Compound, Space group, System, Functional, Remark, Result, measured
BaSr3Te4, Pm-3m, -, DFT (LDA), -, energy of mixing from BaTe and SrTe in the Fm-3m structure 20.64 meV/atom, -
AgCd, Pm-3m, at p = 3 GPa, WC, -, volume 17.6 Å³/atom, AgCd (Pm-3m) at ambient pressure: volume = 18.46 Å³/atom (diffraction)
Ti3CdN, Pm-3m, -, DFT (PBEsol), -, theoretical band gap 0.00 eV, -
In2AlAsSb2, I-4m2, -, r2SCAN+rVV10, doubtful: it includes the strain energy of another functional's geometry, formation energy -0.25 eV/atom, -
ScInN2, R3m, +0.75% [11-20] uniaxial strain, DFT (PBEsol), -, lattice constant a 3.480 Å; lattice constant c 16.82 Å; density 5.274 g/cm³; mean distance to the nearest neighbour 2.101 Å; shortest distance from Sc to its first shell of neighbours 2.075 Å; longest distance from Sc to its first shell of neighbours 2.106 Å, -
HfNbC2, R-3m, -, DFT (PBEsol), -, "resistivity times mean free path, ρλ (in the basal plane) 10.94 10⁻¹⁶ Ω m²; resistivity times mean free path, ρλ (along c) 9.893 10⁻¹⁶ Ω m²", -
dolomite CaMgC2O6, -, -3% biaxial strain parallel to (0001), DFT (PBEsol), without LO-TO splitting, highest zone-center phonon 1463 cm-1, "unstrained CaMgC2O6 (R-3): highest zone-centre phonon = 1441 cm⁻¹ (295 K, Raman)"
gamma-TiCu, P4/nmm, at p = 3 GPa, DFT (r2SCAN), -, volume 13.8 Å³/atom, TiCu (P4/nmm) at ambient pressure: volume = 14.22 Å³/atom (diffraction)
marcasite RuP2, -, -, DFT (LDA), -, volume 14.1 Å³/atom, volume = 14.42 Å³/atom (diffraction)
Pt3Cu, Pm-3m, in the Au3Cu lattice, DFT (PBEsol), -, "mean Fermi velocity 3.577 10⁵ m/s; Drude plasma energy (mean over directions) 6.013 eV; resistivity times mean free path, ρλ (mean over directions) 7.163 10⁻¹⁶ Ω m²", -
CoSbS, P213, -, HSEsol, -, theoretical band gap 1.30 eV, "CoSbS (Pbca): band gap = 0.62 eV (single crystal, 10 K, absorption edge in optical conductivity)"
RuRhNiAl3, P4mm, -, DFT (LDA), -, volume 12.5 Å³/atom, -
B4 MgSe, -, -, PET-MAD-S 1.6 (machine-learned potential), -, volume 26.4 Å³/atom, -
WC-type MoP, -, -, DFT (PBE), -, "resistivity times mean free path, ρλ (in the basal plane) 12.83 10⁻¹⁶ Ω m²; resistivity times mean free path, ρλ (along c) 9.065 10⁻¹⁶ Ω m²", -
TiSiC2, P-4m2, -, DFT (LDA), -, formation energy -0.11 eV/atom, -
ThCr2Si2-type ScCo2Si2, -, -, DFT (LDA), -, density of states within about 0.4 eV of the Fermi level 0.540 states/eV per atom, -
zinc-blende CdTe, F-43m, -, PET-OMat-S+D3(BJ) (machine-learned potential), -, mean lattice thermal conductivity at 300 K 5.176 W/(m K); mean lattice thermal conductivity at 300 K with a single isotope of each element 5.292 W/(m K), thermal conductivity = 7.5 W/(m K) (300 K)
Nb6InSn, Pm-3, -, DFT (PBEsol), -, formation energy -0.12 eV/atom, -
BaPbSe2, P4/mmm, -, WC, doubtful: it includes the strain energy of another functional's geometry, energy of mixing from BaSe and PbSe in the Fm-3m structure 29.36 meV/atom, -
wurtzite SiGe, P63mc, -, DFT (r2SCAN), -, electron effective mass 0.28 m_e, -
purple plague (AuAl2), Fm-3m, +2% biaxial strain parallel to (001), DFT (PBEsol), -, density 7.585 g/cm³; mean distance to the nearest neighbour 2.614 Å; shortest distance from Al to its first shell of neighbours 2.614 Å; longest distance from Al to its first shell of neighbours 2.614 Å; strain normal to the (001) plane -2.365 %, "unstrained AuAl2 (fcc, Fm-3m): density = 7.71 g/cm³ (X-ray density from lattice constant)"
Ag2CuIn, I-4m2, in the Ag2CuAl lattice, DFT (PBE), -, density of states within about 0.2 eV of the Fermi level 0.298 states/eV per atom, -
cubic ReO3, Pm-3m, at 20 GPa, DFT (r2SCAN), without LO-TO splitting, highest zone-center phonon 820 cm-1, -
LiTaF6, R-3, -, DFT (PBE), -, volume 15.7 Å³/atom, -